When Hf₃Ir₃BeSi₂ in P6̄2m is calculated with DFT (r2SCAN), the ρ_calc is 14.34 g/cm3, the energy above the lowest-energy combination of other phases is -14 meV per atom, the cohesive energy per atom is 7.04 eV/atom and the N(EF) is 0.41 per eV per atom.
When Sm3Tl5 in Cmcm is calculated with DFT-PBE, the ρ_calc is 10.80 g/cm3, the energy above the lowest-energy combination of other phases is -24 meV per atom and the N(EF) is 0.58 per eV per atom.
We ran DFT (r2SCAN) on Mn2TiBr7 in Cm and found that its ρ_calc is 4.09 g/cm3, its energy above the lowest-energy combination of other phases is 33 meV per atom and its cohesive energy per atom is 3.34 eV/atom.
We ran DFT (r2SCAN) on Cu₂MnFeS₄ in I4̄2m and found that its ρ_calc is 4.00 g/cm3, its cohesive energy per atom is 3.94 eV/atom and its N(EF) is 0.554 per eV per atom.
When ZrBe₂Si₂ in P4/mmm (NSP calculation) is calculated with DFT (r2SCAN), the ρ_calc is 4.06 g/cm3, the cohesive energy per atom is 4.70 eV/atom and the N(EF) is 0.28 per eV per atom.
We ran DFT (r2SCAN) on strontium oxide in R3m and found that its ρ_calc is 4.29 g/cm3, its energy above the lowest-energy combination of other phases is 136 meV per atom and its cohesive energy per atom is 5.16 eV/atom. Experiment gives SrO (Fm-3m) a density of 5.04 g/cm³ and a cohesive energy of 5.18 eV per atom (with the zero-point motion left in, extrapolated to 0 K, from enthalpies of formation and atomisation).
We ran r2SCAN+D4 on LuCuSe2 in P-421m and found that its ρ_calc is 7.56 g/cm3. In experiments on LuCuSe2 (trigonal, P-3), the density is 7.35 g/cm³ (X-ray).
When MgCN2 in Pnma is calculated with DFT (r2SCAN), the ρ_calc is 2.53 g/cm3, the energy above the lowest-energy combination of other phases is 30 meV per atom and the cohesive energy per atom is 5.45 eV/atom.